formula	symmetry	system	method	remark	formation energy [eV]	measured
Ni2Al3	No. 164	neutral V_Ni, Ni chemical potential set to that of the pure element	r2SCAN+rVV10 on rescaled r2SCAN geometries	not checked against measurements	2.15	-
dipalladium silicide (Pd2Si)	No. 189	neutral V_Pd, lowest-energy Pd site, referenced to elemental Pd	PBEsol on rescaled r2SCAN geometries	not checked against measurements	1.72	-
tantalum heminitride (Ta2N)	No. 162	neutral V_Ta, Ta chemical potential set to that of the pure element	RPBE on rescaled r2SCAN geometries	not checked against measurements	2.20	-
tantalum diboride (TaB2)	No. 191	neutral V_Ta, Ta chemical potential set to that of the pure element	RPBE on rescaled r2SCAN geometries	not checked against measurements; the real crystal is probably full of vacancies, unlike this ideal one	0.10	-
nickel monoaluminide (NiAl)	No. 221	neutral V_Al, reconstructed geometry, one Ni leaves its site to form an antisite Ni_Al, μ_Al = μ(pure Al)	RPBE on rescaled r2SCAN geometries	not checked against measurements	2.06	-
hafnium monocarbide (HfC)	No. 225	neutral V_Hf, reconstructed, host C atoms displaced from their lattice sites, Hf chemical potential referenced to elemental Hf	r2SCAN+rVV10 on rescaled r2SCAN geometries	not checked against measurements	9.48	-
Ta2AlC	No. 194	neutral V_Al, Al chemical potential set to that of the pure element	r2SCAN+rVV10 on rescaled r2SCAN geometries	not checked against measurements	2.98	-
tantalum mononitride (TaN)	No. 187	neutral V_N, N chemical potential set to that of the pure element	PBEsol on rescaled r2SCAN geometries	not checked against measurements	5.05	-
molybdenum mononitride (MoN)	No. 62	neutral V_Mo, Mo chemical potential set to that of the pure element	r2SCAN+rVV10 on rescaled r2SCAN geometries	not checked against measurements; the defect's cell may have distorted, which slightly raises its energy	1.16	-
Mo	Im-3m	neutral Mo vacancy	PBEsol on rescaled r2SCAN geometries	not checked against measurements	2.96	Mo (bcc, Im-3m): vacancy formation energy = 3.24 eV (quenched resistivity)
tantalum disilicide (TaSi2)	No. 180	neutral V_Ta, Ta chemical potential set to that of the pure element	RPBE on rescaled r2SCAN geometries	not checked against measurements	3.00	-
niobium metal (Nb)	No. 229	neutral V_Nb	RPBE on rescaled r2SCAN geometries	not checked against measurements	2.66	Nb (Im-3m): vacancy formation energy = 2.65 eV (by positron annihilation)
iridium monosilicide (IrSi)	No. 62	neutral V_Ir, Ir chemical potential set to that of the pure element	r²SCAN	not checked against measurements	1.85	-
iridium (Ir)	No. 225	neutral V_Ir	RPBE on rescaled r2SCAN geometries	not checked against measurements	1.46	-
titanium (Ti)	No. 194	neutral V_Ti	r2SCAN+rVV10 on rescaled r2SCAN geometries	not checked against measurements	2.42	Ti (β (bcc), Im-3m): vacancy formation energy = 1.55 eV
iridium dioxide (IrO2)	No. 136	neutral V_Ir, Ir chemical potential set to that of the pure element	r2SCAN+rVV10 on rescaled r2SCAN geometries	not checked against measurements	3.99	-
platinum dialuminide (PtAl2)	No. 225	neutral V_Pt, Pt chemical potential set to that of the pure element	PBEsol on rescaled r2SCAN geometries	not checked against measurements	3.54	-
RuSi	Pm-3m	neutral Si vacancy, removed Si referred to the pure element	RPBE on rescaled r2SCAN geometries	not checked against measurements	0.44	-
molybdenum monophosphide (MoP)	No. 187	neutral V_P, P chemical potential set to that of the pure element	RPBE on rescaled r2SCAN geometries	not checked against measurements	2.77	-
molybdenum hemicarbide (Mo2C)	No. 60	neutral V_C, C chemical potential set to that of the pure element	r²SCAN	not checked against measurements	1.02	-
Pt	Fm-3m	neutral Pt vacancy	PBEsol on rescaled r2SCAN geometries	not checked against measurements; run without spin, though r2SCAN would give the crystal moments	0.83	Pt (Fm-3m): vacancy formation energy = 34.3 kcal/mol, or 1.49 eV
zirconium disilicide (ZrSi2)	No. 63	neutral V_Si, lowest-energy Si site, referenced to elemental Si	PBEsol on rescaled r2SCAN geometries	not checked against measurements	1.29	-
TiSi	Pnma	neutral Ti vacancy, removed Ti referred to the pure element	r2SCAN+rVV10 on rescaled r2SCAN geometries	not checked against measurements	3.51	-
niobium mononitride (NbN)	No. 187	neutral V_Nb, Nb chemical potential set to that of the pure element	PBEsol on rescaled r2SCAN geometries	not checked against measurements	3.69	-
cobalt monosilicide (CoSi)	No. 198	neutral V_Si, Si chemical potential set to that of the pure element	r²SCAN	not checked against measurements	2.75	-
OsAl	Pm-3m	neutral Al vacancy, reconstructed, with one Os atom moved from its own site to a site of Al, removed Al referred to the pure element	PBEsol on rescaled r2SCAN geometries	not checked against measurements	3.08	-
titanium monoaluminide (TiAl)	No. 123	neutral V_Al, Al chemical potential set to that of the pure element	PBEsol on rescaled r2SCAN geometries	not checked against measurements; run without spin, though r2SCAN would give the crystal moments	2.88	-
tungsten mononitride (WN)	No. 221	neutral V_W, W chemical potential set to that of the pure element	r2SCAN+rVV10 on rescaled r2SCAN geometries	not checked against measurements	4.27	-
MoC	P-6m2	neutral Mo vacancy, removed Mo referred to the pure element	PBEsol on rescaled r2SCAN geometries	not checked against measurements	6.24	-
AuAl2	Fm-3m	neutral Al vacancy, removed Al referred to the pure element	r²SCAN	not checked against measurements	1.92	-
nickel (Ni)	No. 225	neutral V_Ni, ferromagnetically ordered	PBEsol on rescaled RPBE geometries	not checked against measurements	1.60	Ni (fcc, Fm-3m): vacancy formation energy = 1.58 eV
nickel monosilicide (NiSi)	No. 62	neutral V_Ni, Ni chemical potential set to that of the pure element	RPBE on rescaled r2SCAN geometries	not checked against measurements	1.93	-